{"compound": "L12 Al3Sc", "space_group": "Pm-3m", "system": "r2SCAN structure", "method": "LAK", "specific Sharvin conductance, (001) plane [×10¹⁵ S/m²]": 0.580, "specific Sharvin conductance, (110) plane [×10¹⁵ S/m²]": 0.570, "specific Sharvin conductance, (111) plane [×10¹⁵ S/m²]": 0.545}
{"compound": "ZrSiTe", "space_group": "P4/nmm", "observed": "a = 3.7, c = 9.51 Å", "method": "r2SCAN", "remark": "without dispersion, so weakly bound layers or chains may lie too far apart", "unit-cell parameter a [Å]": 3.685, "unit-cell parameter c [Å]": 10.261}
{"compound": "bare GaN(10-10) slab", "system": "etch step *Ga + *NH2 + HCl(g) → *Ga-Cl + NH3(g) (HCl turning NH2 into NH3; once the site has reacted with 2 HCl), 0.99 nm² cell", "method": "HSE06-D3(BJ)//r2SCAN+rVV10", "calculated thin-slab bandgap (before the etch step, surface states included) [eV]": 2.95, "slab HOMO energy vs. vacuum before the reaction step [eV]": -7.18, "vacuum-aligned LUMO level of the starting slab [eV]": -4.23, "calculated post-step slab gap (thin slab, incl. surface states, free of gaseous products) [eV]": 2.95, "vacuum-referenced energy of the slab's highest occupied state after reaction and desorption of any volatile product [eV]": -7.58, "E_LUMO − E_vac of the slab (after the step, any gaseous product desorbed) [eV]": -4.63}
{"compound": "bare Mo(110) slab", "system": "reaction toluidine → C7H8N* + H* (by C-H scission; toluidine = p-toluidine), 1.12 nm² cell, gas at 10 Pa", "method": "transition-state theory on r2SCAN+rVV10", "remark": "this method missed its lab check on sticking probabilities", "log10 of the net rate per site in s⁻¹ at 150 °C, for this reaction in the absence of competing ones": 4.4, "log10 of the net rate per site in s⁻¹ at 250 °C, for this reaction in the absence of competing ones": 4.3, "log10 of the net rate per site in s⁻¹ at 350 °C, for this reaction in the absence of competing ones": 4.3, "log10 of the net rate per site in s⁻¹ at 450 °C, for this reaction in the absence of competing ones": 4.3}